{"compound": "rhombohedral Mo2NiTa", "space_group": "R-3m, rhombohedral", "method": "optB88-vdW", "calculated band gap [eV]": 0.00}
{"compound": "tetragonal Ca2Cu2O2S2Zn", "space_group": "I4/mmm, tetragonal", "system": "-3% biaxial strain in the (100) plane", "method": "MS1", "calculated band gap [eV]": 0.92}
{"compound": "rhombohedral F6GaSb", "space_group": "R-3, rhombohedral", "method": "DD-r2SCANH", "calculated band gap [eV]": 7.07}
{"compound": "rhombohedral O6ScY3", "space_group": "R3, rhombohedral", "system": "+0.8% uniaxial strain along [0001]", "method": "LDA", "calculated band gap [eV]": 4.51}
{"compound": "P3Cl14Br", "space_group": "I4/m", "system": "-3% uniaxial strain along [110]", "method": "HSE06", "calculated band gap [eV]": 2.81}
{"compound": "AlPb2TaO6", "space_group": "I4/m", "system": "at 6 GPa", "method": "mBJ", "calculated band gap [eV]": 3.81}
{"compound": "Mn2Fe3Pt2Ni3", "space_group": "P4/mmm", "method": "HSE06", "remark": "not the ground state", "calculated band gap [eV]": 0.00}
{"compound": "CuSiP2", "space_group": "I-42d", "system": "-3.6% uniaxial strain along [100]", "method": "PBEsol", "calculated band gap [eV]": 0.00}
{"compound": "orthorhombic BaTi2O5 (barium dititanate)", "space_group": "Pnma, orthorhombic", "experimental value": "BaTi2O5 (C2): band gap 3.4 eV (single crystal, optical absorption edge)", "method": "HSE06", "calculated band gap [eV]": 4.47}
{"compound": "monoclinic Au2In2STe3", "space_group": "C2, monoclinic", "method": "HSE06", "calculated band gap [eV]": 0.65}
{"compound": "triclinic Cl7FeTe", "space_group": "P1, triclinic", "method": "rev-vdW-DF2", "calculated band gap [eV]": 1.12}
{"compound": "Fe7Pt", "space_group": "Cmmm", "method": "PBEsol", "calculated band gap [eV]": 0.00}
{"compound": "cubic AlCo2Mo", "space_group": "Fm-3m, cubic", "system": "spins parallel", "method": "LDA", "calculated band gap [eV]": 0.00}
{"compound": "orthorhombic Al5CoRuTa", "space_group": "Pmm2, orthorhombic", "method": "PBEsol", "calculated band gap [eV]": 0.00}
{"compound": "HfZrPtS6", "space_group": "Cm", "method": "DD-PBE0", "calculated band gap [eV]": 1.73}
{"compound": "tetragonal CdMnS2", "space_group": "P-4m2, tetragonal", "experimental value": "Mn0.5Cd0.5S (alloy): optical gap 2.24 eV (powder, direct-gap plot, (αhν)^2, diffuse reflectance Tauc plot)", "method": "PBEsol+DMFT", "remark": "not the ground state", "calculated band gap [eV]": 1.63}
{"compound": "Ag2SbScSe4", "space_group": "Ama2", "method": "B1WC", "calculated band gap [eV]": 0.85}
{"compound": "CoAs2O6", "space_group": "P-31m", "method": "B1WC", "calculated band gap [eV]": 3.30}
{"compound": "tetragonal Mn4Nb5Ru", "space_group": "P4/mmm, tetragonal", "system": "+2% biaxial strain in the (001) plane", "method": "r2SCAN", "calculated band gap [eV]": 0.00}
{"compound": "NiAs-type VS", "space_group": "P63/mmc", "system": "at 2.5 GPa", "method": "LDA", "calculated band gap [eV]": 0.00}
{"compound": "trigonal Ag2RbTe2Tl", "space_group": "P-3m1, trigonal", "system": "P-3m1 order with 62% unlike pairs", "method": "PBEsol", "calculated band gap [eV]": 0.46}
{"compound": "orthorhombic Ba2O3Sr", "space_group": "Immm, orthorhombic", "system": "Imm2 order", "method": "LDA", "calculated band gap [eV]": 1.90}
{"compound": "monoclinic Cd4HgSeTe4", "space_group": "Cm, monoclinic", "system": "at 4.5 GPa", "method": "PBEsol", "calculated band gap [eV]": 0.37}
{"compound": "hexagonal Al6FeGe2", "space_group": "P-62m, hexagonal", "method": "r2SCAN+SOC", "calculated band gap [eV]": 0.00}
{"compound": "orthorhombic Al3As5B2", "space_group": "Imm2, orthorhombic", "method": "HSE06", "calculated band gap [eV]": 1.40}
{"compound": "TiTa4Mo", "space_group": "F-43m", "method": "HSE06", "calculated band gap [eV]": 0.00}
{"compound": "Mg2CrN3", "space_group": "C2/c", "method": "PBEsol+DMFT", "calculated band gap [eV]": 0.00}
{"compound": "hexagonal Au5W", "space_group": "P-62m, hexagonal", "system": "+2.4% biaxial strain in the (0001) plane", "method": "HSE06", "calculated band gap [eV]": 0.00}
{"compound": "Rh5TlAl4", "space_group": "P4/mmm", "system": "+1.2% shear strain between [100] and [001]", "method": "HSE06", "calculated band gap [eV]": 0.00}
{"compound": "monoclinic As2B6N3Sb", "space_group": "Cm, monoclinic", "method": "r2SCAN", "calculated band gap [eV]": 0.00}
{"compound": "tetragonal Cu2ZnSnS4 (CZTS)", "space_group": "I-4, tetragonal", "method": "PBEsol", "remark": "doubtful: the gap is so narrow that the bands may be crossed or inverted", "calculated band gap [eV]": 0.14}
{"compound": "trigonal C4Nb2TaTi", "space_group": "P3m1, trigonal", "method": "HSE06", "calculated band gap [eV]": 0.00}